DFT-PBEsol predicts that MgTl2Cl4 [C2/m] has an elastic Debye temperature of 158.5 K.

DFT-PBEsol gives hexagonal ScPdGa [P-6m2] an elastic Debye temperature of 313.1 K.

SevenNet-0 (machine-learned potential) gives orthorhombic Ni2PdO4 [Cmmm] (remark: not the ground state) an elastic Debye temperature of 388.7 K.

DFT-PBEsol gives orthorhombic Pt5Pb [Cmmm] an elastic Debye temperature of 195.0 K.

DFT (LDA) gives tetragonal ordered In0.5Al0.5P0.5Sb0.5 [P-4m2] an elastic Debye temperature of 290.2 K.

DFT-PBEsol gives HgCdZn2Se4 [Pmm2] an elastic Debye temperature of 204.8 K.

DFT-PBEsol predicts that rhombohedral ScCuGa2 [R-3m] has an elastic Debye temperature of 365.4 K.

hybrid DFT (HSE06) gives tetragonal Ti2AlSi [P4/mmm] an elastic Debye temperature of 627.6 K.

DFT-PBEsol gives tetragonal Ta3Au [P4/mmm] an elastic Debye temperature of 242.9 K.

DFT-PBEsol gives monoclinic Nb2Se3 [P21/m] an elastic Debye temperature of 331.4 K. Experiment gives it a Debye temperature of 223 K (monoclinic, Mo2S3 type, single crystal, calorimetric, relaxation calorimetry).

DFT-PBEsol predicts that tetragonal RbLiCdS2 [I-4m2] has an elastic Debye temperature of 225.7 K.

DFT-PBEsol gives MgSc2Zr [P4/mmm] an elastic Debye temperature of 339.0 K.

DFT-PBEsol predicts that ScTlGeBr6 [P312] has an elastic Debye temperature of 121.4 K.

BEEF-vdW gives tetragonal NbPt [P4/mmm] an elastic Debye temperature of 358.6 K.

DFT-PBEsol predicts that AgAcPb2Se4 [I4/mmm] has an elastic Debye temperature of 184.6 K.

DFT-PBEsol predicts that tetragonal Tl2GeCl5Br [I4mm] has an elastic Debye temperature of 151.9 K.